tetragonal Co-Cu-Al compound Co4CuAl5 (P4/mmm, no. 123); PET-OMat-S (machine-learned potential); bulk modulus 159 GPa
orthorhombic Ba-Mg-Cd compound BaMg5Cd2 (Immm, no. 71); DFT-r2SCAN; formation energy -0.2 eV per atom
HgAs2 (Pna21); DFT-PBEsol; elastic Debye temperature 186.4 K
monoclinic lead zirconium oxide (Pb2Zr3O8) (C2/m, no. 12), (010) plane strained biaxially by +0.5%; DFT-r2SCAN; volume 16 Å³ per atom
cubic Cs6TeSO8F2 (F-43m, no. 216), (111) plane strained biaxially by +3%; DFT-r2SCAN (remark: doubtful); hole mass (harmonic mean over directions) 4.633 m_e
tetragonal Rh-Cu-Ag compound RhCu4Ag4 (I4/mmm, no. 139); DFT-HSE06; calculated band gap 0.0 eV
orthorhombic InAlS2Se (Cmc2_1, no. 36); MACE-MPA-0+D3(BJ) (machine-learned potential); formation energy -0.8 eV per atom
Ru4Pt (Immm); MS-B86bl (remark: doubtful: it includes the strain energy of another functional's geometry); formation energy 0.0 eV per atom
rhombohedral GeSb2Se2Te2 (R-3m, no. 166), 1 GPa; TPSS; density of states within about 0.2 eV of the Fermi level 0.465 states/eV per atom
monoclinic cadmium iodide (CdI3) (C2, no. 5); DFT-PBEsol; onset of strong absorption (10 per μm) 2.149 eV; reflectance at 589 nm 30.70 %; refractive index at 589 nm 3.451; refractive index at 193 nm 2.161; extinction coefficient at 193 nm 1.228
rhombohedral Hf3ZrCN2 (R3m, no. 160); DFT-r2SCAN (remark: doubtful: the cell's symmetry or starting geometry may have kept it from a lower structure); density of states within about 0.2 eV of the Fermi level 0.529 states/eV per atom
Sr3Lu2O5Te (P4/mmm); DFT-PBEsol; formation energy -2.9 eV per atom
cubic vanadium(III) fluoride (Pm-3m, no. 221), ↑↓↑↓ spin order; DFT-PBEsol; calculated band gap 0.0 eV
tetragonal zinc diarsenide (I4_122, no. 98); PET-OMat-S (machine-learned potential); volume 22 Å³ per atom [observed: ZnAs2 (P21/c): volume = 23.29 Å³/atom (diffraction)]
rhombohedral Sc-Pd-Cu-Ga compound Sc4PdCu2Ga (R-3m, no. 166), (11-20) plane strained biaxially by -0.5%; DFT-PBEsol; density of states within about 0.2 eV of the Fermi level 0.744 states/eV per atom; energy relative to the unstrained cell 0.546 meV/atom; mean in-plane stress, positive in tension -0.911 GPa
triclinic BaAu2SiS3Se (P1, no. 1); DFT-PBEsol (remark: doubtful: two programs disagree under PBEsol); calculated band gap 0.7 eV
orthorhombic calcium zinc oxide (CaZn2O3) (Immm, no. 71); DFT-r2SCAN; formation energy -2.1 eV per atom
orthorhombic barium lead sulfide (BaPb4S5) (Immm, no. 71), constrained to the BaPb4Se5 lattice; sX-LDA; calculated band gap 1.4 eV
La2ScAlO6 (C2/m); DFT-PBEsol; calculated smallest direct gap 4.062 eV
Ge3As2Sb (C2/m); HSE06+D3; calculated smallest direct gap 0.625 eV
tetragonal Fe2PtCo2NiGa2 (P-4m2, no. 115); DFT-PBEsol; formation energy -0.3 eV per atom
1T-TaS2 (P-3m1); HSEsol; density of states within about 0.4 eV of the Fermi level 0.401 states/eV per atom
monoclinic Ga2Al4N3P3 (Cm, no. 8), (100) plane strained biaxially by +1%; PET-OMAD-S (machine-learned potential); energy relative to the unstrained cell 1.989 meV/atom; mean in-plane stress, positive in tension 2.131 GPa
Ni2In-type MnNiSi, 6 GPa; SOGGA11; volume 12 Å³ per atom
orthorhombic Sr4SeTe3 (Cmmm, no. 65), [100] axis strained uniaxially by +2.4%; PBEsol+D3 (remark: doubtful); mean electron effective mass 0.36 electron masses
trigonal indium gallium aluminum arsenide (In2Ga3Al3As8) (P3m1, no. 156), (10-10) plane strained biaxially by -1.6%; PET-OMat-S (machine-learned potential); energy relative to the unstrained cell 4.942 meV/atom; mean in-plane stress, positive in tension -2.006 GPa
InGa3As3Bi (R3m); MACE-MPA-0 (machine-learned potential); formation energy -0.2 eV per atom
3R-molybdenum diselenide; MVS; calculated smallest direct gap 1.567 eV [observed: MoSe2 (2H, P63/mmc): smallest direct gap = 1.69 eV (single crystal, 77 K, A exciton series limit, E perpendicular to c, exciton absorption series)]
Sr2Cu2MgO2Se2 (I4/mmm); DFT-HSE06; mean electron effective mass 0.22 electron masses
monoclinic Au-Cu compound Au3Cu7 (C2/m, no. 12), [100] axis strained uniaxially by +2.4%; DFT-PBEsol; density of states within about 0.2 eV of the Fermi level 0.287 states/eV per atom; energy relative to the unstrained cell 2.917 meV/atom; uniaxial stress, positive in tension 2.695 GPa
ZrPd3Te2Se6 (P1); PET-OMAD-S (machine-learned potential); volume 22 Å³ per atom
hexagonal Cr-Fe compound Cr3Fe (P6_3/mmc, no. 194); DFT-r2SCAN (remark: doubtful: it includes the strain energy of another functional's geometry); formation energy 0.7 eV per atom